Formula  Symmetry  Case  Theory  Remark  Result  experimental value
NbWO4  Pmn21  +1.5% shear strain between [100] and [001]  DFT-r2SCAN  -  D(E) averaged from about 0.4 eV below to about 0.4 eV above E_F 0.391 states/eV per atom; E(ε) − E(0) 0.975 meV/atom; τ 1.826 GPa  -
silicon dioxide (SiO₂)  No. 20  (001) in-plane biaxial strain of +2%  DFT-r2SCAN  -  cell length a 5.042 Å; length of lattice vector b 9.022 Å; calculated density 2.134 g/cm3; mean nearest-neighbor separation 1.608 Å; minimum first-shell distance around O 1.603 Å; first-shell O bond distance (max.) 1.614 Å  SiO2 (C2221): a = 5.034, b = 8.755, c = 8.212 Å (diffraction, on the paper's own axes); unstrained SiO2 (α-tridymite, C2221): density 2.26 g/cm³
AlGa₅P₂As₄  No. 146  -  GFN1-xTB (tight binding)  without LO-TO splitting  ω_max(Γ) 362 cm⁻¹  -
Hf₂SnSrO₆  No. 25  -  PBE0@PBE  -  calculated minimum direct energy gap 4.843 eV  -
SnGeSi₂O₈  No. 47  -  DFT-PBEsol  -  cell volume per atom 9.4 Å³/atom  -
magnesium germanium nitride (MgGeN₂)  No. 156  -  DFT (LDA)  -  bulk modulus K 144 GPa  -
calcium sulphate (CaSO₄)  No. 216  -  DFT-PBE  -  cell volume per atom 25.8 Å³/atom  CaSO4 (Cmcm): volume 12.76 Å³/atom (diffraction)
Al₂Ga₂NP₃  No. 8  -  HSE06+D3(BJ)  -  calculated band gap 1.78 eV  -
Ga2Al3P5  I-4m2  -  DFT-PBE  -  cell volume per atom 20.9 Å³/atom  -
Al₂GaInO₆  No. 8  -  DFT-PBEsol  -  minimum first-shell distance around Ga 1.950 Å; first-shell Ga bond distance (max.) 2.105 Å  -
Ti2SiGeN4O2  P1  +1% biaxial strain in the (001) plane  DFT-PBEsol  -  E(ε) − E(0) 1.134 meV/atom; average in-plane normal stress (+ tensile, − compressive) 1.491 GPa  -
MoNbN₂  No. 187  under 10 GPa pressure  DFT-PBE  -  cell volume per atom 10.2 Å³/atom  -
Bi2Te2Se  -  sheet, +0.75% biaxial strain in its plane  DFT-PBEsol  -  electron band mass 0.09 m_0  -
RbGeBrI₂  No. 8  -  MACE-MPA-0 (machine-learned potential)  -  modulus of rigidity (Hill average) 4.76 GPa; VRH Young's modulus 12.50 GPa; Poisson's ratio (Hill) 0.312; polycrystalline P-wave velocity 2.173 km s⁻¹; isotropic aggregate V_S 1.135 km s⁻¹; elastic-constant Debye temperature T_D 106.9 K  -
InGaS2  P-6m2  -  r2SCAN+D3(BJ)-ATM  -  softest optical mode frequency at q = 0 (negative if unstable) 20.29 cm⁻¹  -
ordered Hf₀.₂₅Zr₀.₇₅N  No. 187  -  SCAN  doubtful: it includes the strain energy of another functional's geometry  E_form -1.96 eV/atom  -
K2SeBr6  Fm-3m  -0.5% uniaxial strain along [110]  DFT-r2SCAN  doubtful  electron band mass 0.36 m_0  -
wurtzite beryllia  No. 186  uniaxial [112̄0] strain of +2%  HSE06@PBE  -  calculated band gap 9.34 eV  unstrained BeO (P63mc): band gap 10.6 eV
In3Al2GaP3As3  Cm  -  DFT-PBE  -  electron band mass 0.06 m_0  -
AlInO₃  No. 221  -  DFT-r2SCAN  -  D(E) averaged from about 0.2 eV below to about 0.2 eV above E_F 0.165 states/eV per atom  -
wurtzite indium(III) phosphide  -  -  DFT-PBEsol  -  bulk modulus K 67 GPa  InP (cubic, F-43m): bulk modulus 71 GPa
ordered WSe₁.₅Te₀.₅  No. 164  -  PBE+D3(BJ)  -  bulk modulus K 56 GPa  -
SnPb3  Fm-3m  -  DFT-PBEsol  doubtful  mean magnitude of the group velocity on the Fermi surface 10.53 10⁵ m/s  -
diantimony pentoxide (Sb₂O₅)  No. 65  -  DFT-r2SCAN  -  density of states at the Fermi energy 0.022 states/eV per atom  -
AgHf₂  No. 139  -  DFT-PBEsol  -  cell length a 3.174 Å; c-axis lattice parameter 11.81 Å; calculated density 12.97 g/cm3; mean nearest-neighbor separation 2.969 Å  -
NbVC₂  No. 74  -  PET-OMat-S (machine-learned potential)  -  E_form -0.43 eV/atom  -
Ni₂LaPbS₆  No. 225  -  PET-OMat-S (machine-learned potential)  without LO-TO splitting  ω_max(Γ) 369 cm⁻¹  -
WVSb₂  No. 164  -  PET-OMat-S (machine-learned potential)  -  E_form 0.37 eV/atom  -
RhTi₂  No. 140  -  PET-MAD-S 1.6 (machine-learned potential)  -  E_form -0.51 eV/atom  -
NbInS₄  No. 65  under 2 GPa pressure  rSCAN  doubtful: so small a gap may close between the k-points  calculated band gap 0.06 eV  -
Ga₂FeTe₄  No. 111  -  DFT-PBEsol  not the ground state  cell volume per atom 29.1 Å³/atom  -
Sr4CrMo2O12  P1  -  PBE+U  -  cell length a 5.634 Å; length of lattice vector b 5.683 Å; c-axis lattice parameter 9.733 Å  -